Computed values

With DFT-LDA, we obtain for tetragonal intermetallic FeIn3 (space group P4_2/mnm) a compression modulus of 97 GPa.
Calculations on orthorhombic NaSCN (space group Pnma) with DFT (r2SCAN) yield an average volume per atom of 18.8 Å³/atom. In the lab, NaSCN (Pnma) shows a volume of 19.36 Å³/atom (diffraction).
With r2SCAN+rVV10, we obtain for trigonal thallium lead sulfide (Tl2PbS2) (space group P-3m1) a lowest energy change on exchanging the positions of two dissimilar atoms of 0.52 eV.
Calculations on monoclinic InVO4 (space group C2/m) with DFT (r2SCAN) yield a magnetic moment per atom of 0.00 μB per atom.
With DFT (r2SCAN), we obtain for monoclinic NaBa4B10O18ClF2 (space group P2_1/c) a compression modulus of 79 GPa.
Calculations on the (0001) facet of rhombohedral intermetallic BaPb3Bi (space group R3m) with DFT (r2SCAN) (remark: on the second side of (0001), next to Ba and Pb) yield an energy barrier for dissociating gaseous H2 on the surface (r²SCAN) of 1.313 eV and a DFT-r2SCAN energy of side-by-side H2 dissociation products of -0.25 eV.
Calculations on rhombohedral intermetallic Ti3Bi2 (space group R-3m) with DFT (r2SCAN) yield a maximum local magnetic moment of 0.69 μB, a saturation magnetic polarisation J_s of 0.00 T, an abs(P(E_F)) of 0.00 % and an energetic preference for ferromagnetism over the lowest-lying alternative ordering of -26 meV per magnetic atom.
With DFT (r2SCAN), we obtain for Mo2O3 (space group R-3c) (element: Mo) an avg. screening shift (Mo 3d5/2) of 0.06 eV.
Calculations on triclinic Ca4MgAl2Si3O14 (space group P1) with hybrid DFT (HSE06) yield a calculated smallest direct gap of 6.37 eV.
Calculations on the (001) facet of orthorhombic intermetallic MnFe2Sn3 (space group Cmmm) with DFT (r2SCAN) yield a vacuum work function of 4.66 eV.
Calculations on the (0001) surface of Ba2Ni2Rh (space group R-3m) with RPA, on RPBE's structures yield an adsorption energy ΔE_ads of H at the random-phase approximation (RPA) level of -0.58 eV.
Calculations on the (010) surface of FeVMoO7 (space group P-1) with the study of adsorption in HSE06 (starting from r2SCAN's structures) yield a ΔE_ads(H2O) at the HSE06 level of -0.54 eV, a ΔE_ads(NH3) at the HSE06 level of -0.86 eV and a HSE06-calculated ΔΔE_ads(H2O − NH3) of 0.32 eV.